Task: estimate the HSE06 result for SnIn2ZnP4 (space group I-4, no. 82).
Answer: calculated smallest valence-to-conduction band separation at the same k-point 1.51 eV

Task: estimate the HSE06 result for calcium metavanadate (space group C2/m, no. 12).
Answer: calculated smallest valence-to-conduction band separation at the same k-point 4.65 eV, D_calc 2.90 g/cm3 and ΔE vs. competing phases -30 meV atom⁻¹

Q: What does r2SCANh give for orthorhombic calcium hafnate (space group Pnma, no. 62)?
A: The calculated smallest valence-to-conduction band separation at the same k-point is 5.94 eV, the calculated Eg^SOC is 5.88 eV, the D_calc is 7.00 g/cm3 and the ΔE vs. competing phases is -38 meV atom⁻¹.

When ZnAg2GeS4 (tetragonal, I-42m) is measured, the band gap is 2.5 eV.
Q: What does r2SCAN give for wurtzite-stannite ZnAg2GeS4?
A: The calculated smallest valence-to-conduction band separation at the same k-point is 1.18 eV.

Task: estimate the HSE06 result for Tl12Rb2Te7 (space group P-3, no. 147).
Answer: calculated smallest valence-to-conduction band separation at the same k-point 1.29 eV, calculated Eg^SOC 0.87 eV, D_calc 7.21 g/cm3 and ΔE vs. competing phases 5 meV atom⁻¹

Q: What does HSE06 give for Cs2InH5 (space group P4/mmm)?
A: The calculated smallest valence-to-conduction band separation at the same k-point is 2.93 eV and the calculated Eg^SOC is 2.52 eV.

Q: What does HSE06 give for ZnAg2SiTe4 (space group I-4, no. 82)?
A: The calculated smallest valence-to-conduction band separation at the same k-point is 1.52 eV.

Task: estimate the HSE06 result for barium disulfide (space group C2/c, no. 15).
Answer: calculated smallest valence-to-conduction band separation at the same k-point 2.73 eV

Task: estimate the HSE06 result for Dy2Ge2O7 (space group C2/m) (remark: 4f levels left out).
Answer: calculated smallest valence-to-conduction band separation at the same k-point 5.85 eV and calculated Eg^SOC 5.85 eV

Task: estimate the HSE06 result for silicon disulfide (space group P21/c, no. 14).
Answer: calculated smallest valence-to-conduction band separation at the same k-point 4.29 eV

Q: What does HSE06+D3 give for PbSb2Te4 (space group R-3m)?
A: The calculated smallest valence-to-conduction band separation at the same k-point is 0.41 eV, the D_calc is 7.34 g/cm3 and the ΔE vs. competing phases is 9 meV atom⁻¹.

Task: estimate the HSE06 result for sodium octahydrotriborate (space group Pmmn, no. 59).
Answer: calculated smallest valence-to-conduction band separation at the same k-point 6.22 eV

Task: estimate the r2SCAN+U result for Li2Mn3B3O9 (space group P1, no. 1).
Answer: calculated smallest valence-to-conduction band separation at the same k-point 0.98 eV

Q: What does HSE06 give for ordered Hg0.8Cd0.2Se (space group I-4m2, no. 119)?
A: The calculated smallest valence-to-conduction band separation at the same k-point is 0.12 eV.

Experimentally, GaCd2AgS4 (orthorhombic) has a density of 4.726 g/cm³ (from X-ray cell). Experimentally, GaCd2AgS4 (orthorhombic, Pmn21) has an optical gap of 2.15 eV (300 K). Experimentally, GaCd2AgS4 (Pmn21) has a band gap of 2.28 eV (single crystal, 297 K, optical absorption edge).
Task: estimate the HSE06 result for GaCd2AgS4 (space group I-42m, no. 121).
Answer: calculated smallest valence-to-conduction band separation at the same k-point 2.09 eV, calculated Eg^SOC 2.09 eV, D_calc 4.66 g/cm3 and ΔE vs. competing phases 0 meV atom⁻¹

Experiment gives Cu2ZnSiTe4 (stannite, I-42m) a band gap of 1.47 eV (300 K, direct).
Task: estimate the HSE06 result for Cu2ZnSiTe4 (space group I-4).
Answer: calculated smallest valence-to-conduction band separation at the same k-point 1.48 eV and calculated Eg^SOC 1.05 eV